{"formula": "orthorhombic AsInSe", "sg": "Pnma", "xc": "HSE", "theoretical direct band gap [eV]": 1.29}
{"formula": "orthorhombic Al2Pd5Si", "sg": "Pbam", "case": "(121) slab", "xc": "r²SCAN", "surface energy σ [J/m2]": 1.6}
{"formula": "rhombohedral Ga4HgP4Se", "sg": "R3m", "xc": "HSE06+D3", "volume per atom [Å3/atom]": 21}
{"formula": "monoclinic O2Sc5", "sg": "C2/m", "xc": "r²SCAN", "formation energy from the elements [eV atom⁻¹]": -1.8}
{"formula": "orthorhombic ordered Mg0.2Zn0.8O", "sg": "Cmc21", "case": "(310) slab", "xc": "r²SCAN", "surface energy σ [J/m2]": 1.2}
{"formula": "δ′-SrSiO3", "sg": "P21/c", "case": "Cr on Si's site", "xc": "the study of a defect (r2SCAN, against HSE06's band edges)", "defect formation energy (DFE) with EF at the center of the band gap, under defect-favoring growth conditions [eV]": 0.72}
{"formula": "CoSc7Br12", "sg": "R-3", "xc": "HSE", "theoretical E_gap [eV]": 0.7}
{"formula": "CdSn2As2", "sg": "R-3m", "case": "(01-18) surface", "xc": "r²SCAN", "surface energy σ [J/m2]": 0.4}
{"formula": "cubic Ag3S4Ta", "sg": "P-43m", "case": "neutral Ag vacancy", "xc": "r²SCAN", "change in net magnetic moment per vacancy [Bohr magnetons]": 0.00}
{"formula": "cubic columbium", "sg": "Im-3m", "case": "(110) slab", "xc": "r²SCAN", "hydrogen adsorption energy calculated with the r²SCAN functional [eV]": -1.005}
{"formula": "La24ZrTi11O60", "sg": "Pm", "xc": "HSE", "theoretical energy gap including spin-orbit interaction [eV]": 5.13}
{"formula": "tetragonal Be2Rh2Zn", "sg": "P4/mbm", "case": "(210) slab", "xc": "the study of adsorption in HSE06 (starting from r2SCAN's structures)", "energy of hydrogen adsorption with the Heyd–Scuseria–Ernzerhof (HSE06) functional [eV]": -0.78, "E_ads of CO (HSE06) [eV]": -2.007, "HSE06 adsorption energy difference E_ads(H) − E_ads(CO) [eV]": 1.22}
{"formula": "trigonal Cu5Ni", "sg": "P-3m1", "xc": "r²SCAN", "formation energy from the elements [eV atom⁻¹]": 0.0}
{"formula": "monoclinic F7Na3Sn", "sg": "Cm", "xc": "G₀W₀@r2SCAN", "theoretical G₀W₀ quasiparticle band gap [eV]": 9.58}
{"formula": "orthorhombic LiNdO6Ti2", "sg": "Pmc21", "case": "neutral O vacancy", "xc": "r²SCAN", "remark": "4f moments left out", "change in net magnetic moment per vacancy [Bohr magnetons]": 0.00}
{"formula": "monoclinic Na2S3Zn2", "sg": "P21/c", "case": "(100) slab", "xc": "r²SCAN", "surface energy σ [J/m2]": 0.4}
{"formula": "monoclinic Ba3In2", "sg": "C2/c", "xc": "r2SCAN+rVV10", "formation energy from the elements [eV atom⁻¹]": -0.5}
{"formula": "mullite-type Bi2Ga4O9", "xc": "HSE", "theoretical direct band gap [eV]": 4.39, "theoretical energy gap including spin-orbit interaction [eV]": 4.17, "D_calc [g/cm^3]": 7.10, "formation energy with respect to competing phases [meV atom⁻¹]": -22, "measured": "band gap 2.75 eV (powder)"}
{"formula": "tetragonal NiO2Rb2", "sg": "I4/mmm", "xc": "r²SCAN", "maximum local magnetic moment [Bohr magnetons]": 1.28, "magnetic polarization J [T]": 0.00, "min(E_non-FM) − EFM [meV per magnetic atom]": -5}
{"formula": "Bi11Sc12O44(PO4)", "sg": "C2", "xc": "HSEsol", "theoretical energy gap including spin-orbit interaction [eV]": 2.77, "D_calc [g/cm^3]": 6.96, "formation energy with respect to competing phases [meV atom⁻¹]": 73}
{"formula": "Ge2As2Te5", "sg": "P-3m1", "xc": "rev-vdW-DF2", "D_calc [g/cm^3]": 6.25, "formation energy with respect to competing phases [meV atom⁻¹]": 7, "measured": "density 6.3 g/cm³ (trigonal, X-ray density)"}
{"formula": "monoclinic BiSb2Se2", "sg": "C2/m", "xc": "r2SCAN+D4", "volume per atom [Å3/atom]": 30}
{"formula": "rhombohedral B2O6SnZn", "sg": "R-3", "xc": "r2SCAN+rVV10", "magnetization M [μ_B/atom]": 0.0}
{"formula": "tetragonal H5LaSr", "sg": "I41md", "xc": "r²SCAN", "formation energy from the elements [eV atom⁻¹]": -0.7}
{"formula": "cubic ordered Hf0.875Zr0.125O2", "sg": "Fm-3m", "xc": "r2SCAN0", "magnetization M [μ_B/atom]": 0.0}
{"formula": "MnVO4", "sg": "C2/c", "case": "(010) surface, on: anion", "xc": "r2SCAN+U", "anion-site hydrogen adsorption energy ΔE_ads [eV]": -0.84}
{"formula": "Li3Zn2SbO6", "sg": "C2/m", "xc": "r2SCAN+rVV10", "shear modulus of elasticity [GPa]": 65, "elastic modulus (E) [GPa]": 165}
{"formula": "orthorhombic AlKP2Rb2", "sg": "Ibam", "xc": "r2SCAN+rVV10", "volume per atom [Å3/atom]": 30}
{"formula": "tetragonal Mg4Pd2Pr", "sg": "P42/mnm", "xc": "r²SCAN", "remark": "4f moments left out", "magnetization M [μ_B/atom]": 0.0}
{"formula": "K3BaNb4O12", "sg": "Im-3m", "xc": "r²SCAN", "shear modulus of elasticity [GPa]": 121, "elastic modulus (E) [GPa]": 301}
{"formula": "cubic Br6Rb2Zr", "sg": "Fm-3m", "xc": "r2SCAN+rVV10", "shear modulus of elasticity [GPa]": 9, "elastic modulus (E) [GPa]": 23}
{"formula": "Hf3Zn3N", "sg": "Fd-3m", "case": "(100) surface", "xc": "r²SCAN", "surface energy σ [J/m2]": 2.1}